Task: estimate the r²SCAN result for HgCl2 (R-3m).
Answer: calculated band gap E_g 2.5 eV
When HgCl2 (Pnma) is measured, the optical gap is 4.45 eV (300 K, optical absorption edge).

Q: What does HSE06@PBE give for GaPO4 (I-4)?
A: The calculated band gap E_g is 6.8 eV.
Measurements on GaPO4 (P3121) find a band gap of 7.1 eV.